{"compound": "Ca2Ga2S3Se2", "space_group": "P-3m1", "method": "optB86b-vdW", "volumetric mass density [g/cc]": 3.61, "energy relative to competing phases [meV per atom]": 29}
{"compound": "YOF", "space_group": "P21/c", "method": "r2SCAN+D4", "volume [Å³ per atom]": 14.1, "experimental value": "YOF (R-3m): volume = 13.10 Å³/atom (diffraction)"}